First-principles data

Formula & Space group & Case & Theory & Remark & Result & lab value \\
\hline
barium strontium hafnium oxide (Ba$_2$SrHf$_3$O$_9$) & P4/mmm, #123 & - & GGA-PBE & doubtful & unit cell dimension c 12.56 Å & - \\
ordered Hf$_{0.5}$Zr$_{0.5}$N & P$\bar{6}$m2, #187 & (10$\bar{1}$0) in-plane biaxial strain of +2.25% & GGA-PBEsol & - & unit cell dimension c 5.534 Å; mass density 10.35 g/cm³; average nearest-neighbor distance 2.250 Å; shortest center-to-vertex distance in the Hf coordination polyhedron 2.242 Å; longest Hf–X distance (X = first-shell neighbor) 2.290 Å; perpendicular strain ε$_⊥$ along the (10$\bar{1}$0) normal -1.214 % & - \\
ordered Mg$_{0.2}$Zn$_{0.8}$O & I$\bar{4}$m2, #119 & (100) in-plane biaxial strain of -4.5% & GGA-PBE & - & unit cell dimension c 21.95 Å; mass density 5.167 g/cm³; average nearest-neighbor distance 1.971 Å; shortest center-to-vertex distance in the Zn coordination polyhedron 1.978 Å; longest Zn–X distance (X = first-shell neighbor) 1.985 Å; perpendicular strain ε$_⊥$ along the (100) normal 4.404 % & - \\
indium gallium scandium nitride (InGa$_2$ScN$_4$) & P$\bar{4}$2m, #111 & +1% axial strain in the [100] direction & GGA-PBEsol & - & unit cell dimension c 4.783 Å; mass density 5.648 g/cm³; average nearest-neighbor distance 2.008 Å; shortest center-to-vertex distance in the N coordination polyhedron 1.974 Å; longest N–X distance (X = first-shell neighbor) 2.142 Å; average strain perpendicular to the loading direction -0.386 % & - \\
t-tellurium & - & - & GGA-PBE & - & unit cell dimension c 5.954 Å; mass density 6.149 g/cm³ & a = 4.46, c = 5.95 Å (trigonal), density = 6.25 g/cm³ (hexagonal chains, 298 K) \\
epsilon-indium sulphide & - & (10$\bar{1}$0) in-plane biaxial strain of -1% & GGA-PBE & - & unit cell dimension c 17.70 Å; mass density 4.763 g/cm³; average nearest-neighbor distance 2.578 Å; shortest center-to-vertex distance in the S coordination polyhedron 2.574 Å; longest S–X distance (X = first-shell neighbor) 2.746 Å; perpendicular strain ε$_⊥$ along the (10$\bar{1}$0) normal 1.032 % & unstrained In2S3 (R-3c): a = 6.561, c = 17.57 Å (diffraction); unstrained In2S3 (β, I41/amd): density = 4.61 g/cm³ \\
TiSn3S7Se & P3m1 & -4.5% uniaxial strain along [11-20] & rev-vdW-DF2 & - & unit cell dimension c 23.86 Å; mass density 4.442 g/cm³; average nearest-neighbor distance 2.532 Å; shortest center-to-vertex distance in the Ti coordination polyhedron 2.422 Å; longest Ti–X distance (X = first-shell neighbor) 2.557 Å; average strain perpendicular to the loading direction 1.071 % & - \\
Li$_2$TiF$_6$ (lithium hexafluorotitanate) & P4$_2$/mnm, #136 & -0.5% axial strain in the [100] direction & GGA-PBE & - & unit cell dimension c 9.065 Å; mass density 2.900 g/cm³; average nearest-neighbor distance 1.925 Å; shortest center-to-vertex distance in the Li coordination polyhedron 2.047 Å; longest Li–X distance (X = first-shell neighbor) 2.120 Å; average strain perpendicular to the loading direction 0.147 % & unstrained Li2TiF6 (P42/mnm): a = 4.63, c = 8.935 Å (diffraction) \\